r2SCAN+rVV10 gives Co4NbTa3Ge4 in P-43m a V/N of 15.0 Å3/atom.
rev-vdW-DF2 gives GeS2 in P42/nmc a V/N of 22.2 Å3/atom. As measured, GeS2 (I-42d) has a volume of 22.88 Å³/atom (diffraction).
HSE06 gives CuZrGe2 in P4/nmm a V/N of 16.5 Å3/atom.
PET-MAD-S 1.6+D3(BJ) (machine-learned potential) gives Zn4S2SeTe in Pm (-1.6% uniaxial strain along [100]) a V/N of 21.9 Å3/atom.